VNiGe2Si2 [F222] by PBEsol (remark: doubtful: it includes the strain energy of another functional's geometry) => E_form -0.1 eV atom⁻¹
B20 RuGe [P213] by PBEsol => cell volume per atom 14 Å3/atom
ScNbO₄ (scandium niobate) [P4̄m2], on the lattice of YNbO4 by HSE06 => computed minimum direct band gap 3.337 eV; vs measured: unstrained ScNbO4 (monoclinic wolframite-type, P2/c): band gap = 4.8 eV (powder, UV-vis diffuse reflectance)
ordered HgS₀.₅Se₀.₅ [P3m1] by Stillinger-Weber (force field) => cell volume per atom 27 Å3/atom
Li₈SnO₆ (octalithium stannate) [P6₃cm] by r²SCAN => G_H 46.38 GPa, VRH Young's modulus 115.6 GPa, elastic tensor component C11 132.5 GPa, elastic tensor component C12 56.16 GPa, elastic tensor component C13 44.07 GPa
ordered BaHg₀.₅Zn₀.₅O₂ [P4/mmm], +2% biaxial strain in the (001) plane by PBE => lattice strain Δd/d_0 of the (001) planes -1.278 %
SiO₂ (silica) [P6₃22], at 6 GPa by BLYP => cell volume per atom 15 Å3/atom; vs measured: SiO2 (P3221) at ambient pressure: volume = 12.57 Å³/atom (diffraction)
MoTaN₂ [P6₃/mmc] by MACE-MPA-0 (machine-learned potential) => cell volume per atom 10 Å3/atom
NiSnS₃ [R3m] by rev-vdW-DF2 => cell volume per atom 18 Å3/atom
Cu3Sn [P63/mmc], +3% uniaxial strain along [1-100] by LDA => cell volume per atom 14 Å3/atom; vs measured: unstrained Cu3Sn (Cmcm): volume = 14.28 Å³/atom (293 K, diffraction)
PbO (lead(II) oxide), two-dimensional structure by PBEsol => computed band-gap energy 2.7 eV
rock-salt SnSe [Fm-3m], +2% biaxial strain in the (001) plane by PBEsol => cell volume per atom 27 Å3/atom; vs measured: unstrained SnSe (Fm-3m): volume = 27.27 Å³/atom (diffraction)
SnPtSSe₃, two-dimensional structure by r²SCAN => mean nearest-neighbour distance 2.504 Å, distance between the outermost atomic planes 3.093 Å, unit cell dimension a 3.732 Å, unit-cell parameter b 12.89 Å, mean bond length between the Sn site and its 6 nearest neighbours 2.665 Å
TaVO₅ [Cmcm], at 4 GPa by r²SCAN => cell volume per atom 15 Å3/atom; vs measured: TaVO5 (Pnma) at ambient pressure: volume = 16.19 Å³/atom (diffraction)
NiAs-type titanium monosulfide, -1% uniaxial strain along [0001] by PBE => electronic density of states near the Fermi level (within about 0.2 eV) 0.652 states/eV per atom, mean Fermi velocity ⟨v_F⟩ 2.736 10⁵ m/s, strain-induced change in total energy 1.182 meV atom⁻¹, σ (uniaxial, tension positive) -2.287 GPa
MnNiAs₂ [P3̄m1] by PBE (remark: not the ground state) => cell volume per atom 15 Å3/atom
PtBi₂ (platinum dibismuthide) [I4/mmm], +1% biaxial strain in the (001) plane by optB88-vdW => cell volume per atom 27 Å3/atom; vs measured: unstrained PtBi2 (Pa-3): volume = 25.08 Å³/atom (diffraction)
beta-silicon nitride, started as P63/m by revPBE+D3(BJ) (remark: doubtful: it includes the strain energy of another functional's geometry) => E_form -1.2 eV atom⁻¹; vs measured: formation enthalpy = -828 kJ/mol (powder, 298.15 K, fluorine combustion calorimetry)
Zn₂Sn₃O₈ [C2/m], at 1.5 GPa by PBE0@PBE => computed band-gap energy 4.0 eV
rock salt calcium selenide by LDA => static relative permittivity 12; vs measured: static permittivity = 7.8
In5GaAlN7 [R3m] by PBE => cell volume per atom 15 Å3/atom
La₂ScNbO₇ [Ama2], on the lattice of La2YNbO7 by LDA => computed band-gap energy 3.2 eV
B1 aluminum antimonide by LDA => E_form 0.0 eV atom⁻¹; vs measured: AlSb (zincblende, F-43m): formation enthalpy = -50.2 kJ/mol (300 K)
Nb₂AgCu [P4mm] by PET-MAD-S 1.6 (machine-learned potential) => G_H 27.25 GPa, VRH Young's modulus 76.76 GPa, elastic tensor component C11 161.6 GPa, elastic tensor component C12 159.1 GPa, elastic tensor component C13 102.6 GPa, elastic tensor component C33 208.2 GPa